Computed values

1. NpRh2Ge2 (I4/mmm): DFT (r2SCAN) energy of formation -0.80 eV per atom
2. rock salt cadmium(II) telluride (Fm-3m), -0.8% uniaxial strain along [001]: CHGNet 0.3.0 (machine-learned potential) volume 28.9 Å³ per atom [observed: unstrained CdTe (F-43m): volume = 34.01 Å³/atom (diffraction)]
3. TiTe3 (P4/mmm), -2% biaxial strain in the (110) plane: SCAN+rVV10 net moment 0.53 μB per atom
4. Ta5Cr4 (I4/mmm), -1% biaxial strain in the (110) plane: DFT-PBEsol density of states within about 0.2 eV of the Fermi level 0.862 states/eV per atom, energy relative to the unstrained cell 2.958 meV/atom, mean in-plane stress, positive in tension -3.154 GPa
5. Mg2Hg2S3Te (R3m): MACE-MPA-0+D3(BJ) (machine-learned potential) energy of formation -0.65 eV per atom
6. Ba2BiI (P4/mmm): DFT (r2SCAN) density of states within about 0.2 eV of the Fermi level 0.122 states/eV per atom, shear modulus (Hill average) 14.20 GPa, Young's modulus (Hill average) 35.78 GPa, elastic constant C11 39.28 GPa, elastic constant C12 23.25 GPa, elastic constant C13 5.63 GPa
7. Pt3Ag (Pmm2): hybrid DFT (HSE06) calculated band gap 0.00 eV
8. zinc blende beryllium monosulfide, +2% biaxial strain in the (001) plane, other dimensions held: DFT-PBEsol hole mass (harmonic mean over directions) 0.497 m_e, energy relative to the unstrained cell 7.101 meV/atom, mean in-plane stress, positive in tension 4.184 GPa